DFT results

half-Heusler NiScSb | HSE06 | theoretical band gap 0.40 eV [measured: band gap = 0.38 eV (Arrhenius fit of resistivity)]
InCdYO₄ in R3m | SevenNet-0 (machine-learned potential) | elastic constant C44 27.15 GPa | Poisson's ratio (Hill average) 0.382 | longitudinal speed of sound in a polycrystal 5.098 km/s | transverse speed of sound in a polycrystal 2.228 km/s | elastic Debye temperature 299.5 K
AgSbS₂ (silver antimony disulfide) in R3m | PBE | bulk modulus 56 GPa
Ba2SeS in P4/mmm, +3.6% biaxial strain in the (001) plane | r2SCAN | lowest optical phonon at the zone centre (negative if imaginary) 55.53 cm⁻¹
HgNaSb in P6₃/mmc | PBE (remark: doubtful) | elastic constant C13 6.31 GPa | elastic constant C33 17.94 GPa | elastic constant C44 3.82 GPa
MoTiN₂ in P3̄m1, P3̄m1 atomic arrangement with 25% mixed pairs | r2SCAN | theoretical band gap 0.00 eV
Pt₄C in Pm3̄m, in the unit cell of Ir₄C | PBE | mean distance to the nearest neighbour 2.202 Å | mean distance from the Pt site to its first shell of neighbours 2.595 Å
SrLaGaO4 in I4mm, +2% uniaxial strain along [110] | PBE0@PBE | theoretical smallest direct gap 6.178 eV
Hg3SeTe2 in C222 | r2SCAN+D4 (remark: doubtful: it includes the strain energy of another functional's geometry) | energy relative to the I-4m2 order -0.012 meV/atom
Sn₂AlInO₆ in R3 | PBEsol | theoretical smallest direct gap 1.562 eV
Bi in P63/mmc | MACE-MPA-0 (machine-learned potential) | volume 31.7 Å³ per atom [measured: Bi (R-3m): volume = 35.39 Å³/atom (diffraction)]
HgCd₂MgS₄ in Cm | MACE-MPA-0+D3(BJ) (machine-learned potential) (remark: without LO-TO splitting) | top optical phonon 333 cm⁻¹
In₂CaSi₂ in P4mm | PET-OMat-S (machine-learned potential) | shear modulus (Hill average) 18.83 GPa | Young's modulus (Hill average) 49.15 GPa | elastic constant C11 69.92 GPa | elastic constant C12 30.60 GPa | elastic constant C13 27.19 GPa | elastic constant C33 68.09 GPa
AlGa₂InP₄ in R3m | PBEsol | theoretical smallest direct gap 1.241 eV
Ga₂ScBN₄ in Pm | MACE-MPA-0 (machine-learned potential) | energy of formation -0.70 eV per atom
Al5BN6 in P3m1, at 5 GPa | PBE0@PBE | theoretical band gap 6.46 eV